Simulation summary

Ta3CN2 (Amm2), (010) surface, 9.0 Å film
functional: DFT (PBEsol)
average nearest-neighbour interatomic distance: 2.037 Å
slab thickness between the outermost nuclei: 8.074 Å
shortest interatomic distance: 1.964 Å

Si (0 0 1) (C2/m), 20.4 Å film, hydrogen-capped
functional: revPBE
ionisation energy: 4.61 eV

In5AlP4As2 (Cm), Pb substituting for In (site 5 of 5), 1 in 15
functional: DFT (PBEsol)
remark: doubtful: it includes the strain energy of another functional's geometry
substitutional energy: 1.32 eV

ε-Ag3Sn (1 0 0), 9.6 Å film
functional: PBE+D3
calculated energy gap: 0.00 eV
observed: bulk Ag3Sn (Pmmn): band gap 0 eV (a metal, no gap)

ZnSnO3 (C2/m)
functional: SevenNet-0 (machine-learned potential)
formation energy per atom: -1.56 eV per atom

PbGeO4 (Cmmm), (010) surface, 10.3 Å film
functional: DFT (PBE)
γ_surf: 0.67 J m-2

wurtzite AlN (10-10) (P6_3mc), 13.5 Å film
functional: r2SCAN meta-GGA
electron affinity χ: 2.68 eV
observed: AlN (P63mc): electron affinity 1.9 eV

K2AgBiSb2 (P-4m2)
functional: DFT (PBEsol)
lattice parameter a: 4.905 Å
lattice parameter c: 8.235 Å

CaNi2P2 (I4/mmm)
functional: DFT (PBEsol)
lattice parameter a: 3.865 Å
lattice parameter c: 9.258 Å
density: 5.269 g/cc
average nearest-neighbour interatomic distance: 2.399 Å
shortest interatomic distance: 2.257 Å
observed: a = 3.916, c = 9.363 Å

NaLiGe2Ta2O10 (C2)
functional: DFT (PBEsol)
average distance from Na to its 7 nearest neighbors: 2.571 Å
average distance from Li to its 7 nearest neighbors: 2.479 Å

In3PAs2 (11-20) (P3m1), 8.6 Å film
functional: AM05
ionisation energy: 4.93 eV

MoReS4 (C2/m), two-dimensional (2D) nanosheet, 2 layers
functional: r2SCAN+D3(BJ)
average DOS within approximately ±0.2 eV of the Fermi level: 0.479 states/eV per atom

HfSn3Se8 (P2/m), Te substituting for Se (site 3 of 4), 1 in 16
functional: PBE+D3(BJ)
lattice parameter a: 6.057 Å
cell parameter along the b axis: 3.820 Å
lattice parameter c: 13.36 Å
⟨d_NN⟩ (dopant site, 3-fold coordination): 2.908 Å
volume change per atom: 1.354 %

CaBaS2 (11-20) (R-3m), 6.3 Å film
functional: SevenNet-0+D3(BJ) (machine-learned potential)
γ_surf: 0.95 J m-2

Bi3Se4 (R-3m), Sb substituting for Bi (site 1 of 2), 1 in 12
functional: PBE+D3(BJ)
lattice parameter a: 4.314 Å
lattice parameter c: 36.76 Å
⟨d_NN⟩ (dopant site, 6-fold coordination): 2.915 Å
volume change per atom: -0.600 %

GeSiO4 (C2)
functional: DFT (PBEsol)
average volume per atom: 15.8 Å³/atom